HSEsol run on TiV₄W in F4̄3m, cubic, -1% isotropic strain within the (001) plane finished: cell volume per atom = 13.7 Å^3/atom
HSE06 hybrid DFT run on Ta₂CuCS₂ in P3m1, trigonal finished: E_f = -0.86 eV/atom
MACE-MPA-0 (machine-learned potential) run on rhombohedral lanthanum ferrite, +2.4% isotropic strain within the (0001) plane finished: cell volume per atom = 12.9 Å^3/atom; vs lab value: unstrained LaFeO3 (Pnma): volume = 12.10 Å³/atom (50 K, diffraction)
DFT (PBEsol) run on ZrTa3Zn2 in Fmm2 (remark: without LO-TO splitting) finished: highest optical phonon frequency at Γ = 284 1/cm
r2SCAN meta-GGA run on Sr4Ir4CdInSi2 in I4mm finished: cell volume per atom = 24.4 Å^3/atom
HSE06 hybrid DFT run on zincblende Si₀.₅Ge₀.₅, uniaxial strain ∥ [110]: +1% finished: calculated minimum vertical band gap = 2.482 eV
r2SCAN+D3(BJ) run on Au₃AsSe₄ in P4̄3m, cubic finished: density of electronic states g(E) within roughly 0.2 eV on either side of the Fermi level = 0.537 states/eV per atom
r2SCAN+D3(BJ)-ATM run on Cd3Zn2S4Se in R3m, -1.5% uniaxial strain along [11-20], other dimensions held finished: E_strain = 1.557 meV per atom, σ_uniaxial (tensile > 0) = -1.444 GPa
HSE06 hybrid DFT run on MgWS₄ in P2/c, monoclinic, -1.5% isotropic strain within the (100) plane finished: cell volume per atom = 20.1 Å^3/atom
PET-OMat-S (machine-learned potential) run on PbGe4SSe4 in R3m finished: compression modulus = 34 GPa
optB88-vdW run on W₃MoAl₂C₂ in P3m1, trigonal, at the lattice parameters of Nb₃MoAl₂C₂ finished: calculated VBM–CBM gap = 0.00 eV
MACE-MPA-0 (machine-learned potential) run on Ru5Ag3 in Amm2 finished: cell volume per atom = 15.3 Å^3/atom
DFT (PBEsol) run on Sr₃PbSe₄ in P4/mmm, tetragonal, -0.5% isotropic strain within the (001) plane finished: lowest zone-center optical phonon frequency (negative if imaginary) = 35.91 1/cm
DFT (PBEsol) run on LaNi2In2B in P4/mmm finished: lowest zone-center optical phonon frequency (negative if imaginary) = -59.84 1/cm
DFT (PBEsol) run on Cu3TaSe4 in P-43m, on the lattice of Cu3AsSe4 finished: calculated VBM–CBM gap = 0.33 eV; vs lab value: unstrained Cu3TaSe4 (P-43m): band gap = 2.36 eV (powder, optical measurement)
r2SCAN+rVV10 run on Pt₄CuAl₃ in P4/mmm, tetragonal finished: density of electronic states g(E) within roughly 0.2 eV on either side of the Fermi level = 0.250 states/eV per atom
r2SCAN+SOC run on Cd₃Hg₂ZnS₆ in P3m1, trigonal finished: directionally averaged hole effective mass (harmonic mean) = 0.421 mₑ
MS0 run on hexagonal chromium disilicide finished: cell volume per atom = 11.6 Å^3/atom; vs lab value: volume = 12.02 Å³/atom (diffraction)
r2SCAN meta-GGA run on LaTaO₄ (lanthanum tantalate) in Cmc2₁, orthorhombic, uniaxial strain ∥ [010]: +2% finished: a = 3.948 angstrom, unit-cell edge length b = 15.01 angstrom, lattice constant c = 5.613 angstrom, crystal density = 7.666 g/cm^3, avg. NN distance rNN = 2.029 angstrom, shortest center-to-vertex distance in the La coordination polyhedron = 2.397 angstrom; vs lab value: LaTaO4 (Cmc21): a = 3.946, b = 14.706, c = 5.664 Å (diffraction, on the paper's own axes)
MACE-MPA-0 (machine-learned potential) run on La2AgP2O in C2/m finished: E_f = -1.76 eV/atom
PBEsol+D3(BJ) run on AlB₂P₃ in P3m1, trigonal, uniaxial strain ∥ [0001]: -1.5% (remark: doubtful: the gap is so narrow that the bands may be crossed or inverted) finished: calculated minimum vertical band gap = 1.420 eV
r2SCAN+D3(BJ) run on O1-nickel dioxide in P3̄m1, trigonal (remark: without LO-TO splitting) finished: highest optical phonon frequency at Γ = 683 1/cm
DFT (PBEsol) run on TaZnGe₂ in P4/mmm, tetragonal finished: ab-plane ρ × λ = 8.270 10⁻¹⁶ Ω m², ρλ figure of merit for c-axis transport = 9.361 10⁻¹⁶ Ω m²
HSE06 hybrid DFT run on Na4Be4AsP3 in Imm2 (remark: without LO-TO splitting) finished: highest optical phonon frequency at Γ = 677 1/cm
optB88-vdW run on WOF₃ in Cmcm, orthorhombic finished: density of electronic states g(E) within roughly 0.2 eV on either side of the Fermi level = 0.845 states/eV per atom
r2SCAN meta-GGA run on GaAl₂B₂N₅ in Imm2, orthorhombic finished: lowest zone-center optical phonon frequency (negative if imaginary) = 186.7 1/cm
HSE06 hybrid DFT run on Mg2SiO4 in Cmc21, -1.2% biaxial strain in the (001) plane finished: calculated minimum vertical band gap = 6.887 eV; vs lab value: unstrained Mg2SiO4 (forsterite, Pnma): band gap = 7.8 eV
DFT (PBEsol) run on AgVF₆ in C2/m, monoclinic, uniaxial strain ∥ [010]: +1% finished: cell volume per atom = 15.9 Å^3/atom
DFT (PBEsol) run on Rb₂TiCl₄Br₂ in I4/mmm, tetragonal (remark: doubtful) finished: electron effective mass m* = 1.98 mₑ
r2SCAN meta-GGA run on MgHg₅S₂Te₄ in P3m1, trigonal finished: lowest zone-center optical phonon frequency (negative if imaginary) = 12.95 1/cm
HSE06+BSE run on ZnTiF₆ (zinc hexafluorotitanate) in Fm3̄m, cubic, -3% isotropic strain within the (001) plane finished: binding energy E_bind of the lowest momentum-direct exciton = 2.241 eV, energy of the lowest optically active exciton = 4.655 eV, refractive index at λ = 589 nm from the Bethe–Salpeter equation = 1.606
DFT (PBEsol) run on YNi₂Ge₂ in I4/mmm, tetragonal finished: resistivity ρ at 300 K = 22.6 uOhm cm